DFT results

1. beta-AgGaO2: r2SCAN compression modulus 113 GPa [observed: AgGaO2 (3-layer polytype, R-3m): bulk modulus 169 GPa (powder, synchrotron XRD to 9.7 GPa)]